monoclinic Hf2VS2Se3Te in Cm by HSE06+D3(BJ) => calculated bandgap 0.0 eV
Mg3ZnCd in Imm2, at 0.5 GPa by HSEsol => DOS near EF (about ±0.2 eV) 0.258 states/eV per atom
tetragonal MgTaSb in P4/nmm by HSE06 => minimum optical phonon frequency ω_min at the Γ point (imaginary modes negative) 65.09 cm⁻¹
tetragonal SrCo2Ge2 in I4/mmm by r2SCAN+rVV10 => DOS near EF (about ±0.2 eV) 0.360 states/eV per atom
tetragonal Al6P2As3Sb in P-4m2 by PET-OMAD-S+D3(BJ) (machine-learned potential) => C44 47.36 GPa, Poisson's ratio from the Hill-averaged bulk and shear moduli 0.296, empirically predicted hardness HV 5.259 GPa, isotropic aggregate VP 5.827 km/s, vt (polycrystal) 3.138 km/s, θD^el 370.5 K
CsSrH2F in P4/mmm, at 1 GPa by BEEF-vdW => volume 23 A^3/atom
beta-silicon nitride, ε_[0001] = -2%, uniaxial by PBEsol (remark: without LO-TO splitting) => highest phonon wavenumber at q = 0 (without LO–TO splitting) 1060 cm⁻¹; vs experimental value: unstrained Si3N4 (P63/m): highest zone-centre phonon = 1047 cm⁻¹ (Raman)
Ir2InGe in P4/mmm by AM05 => calculated bandgap 0.0 eV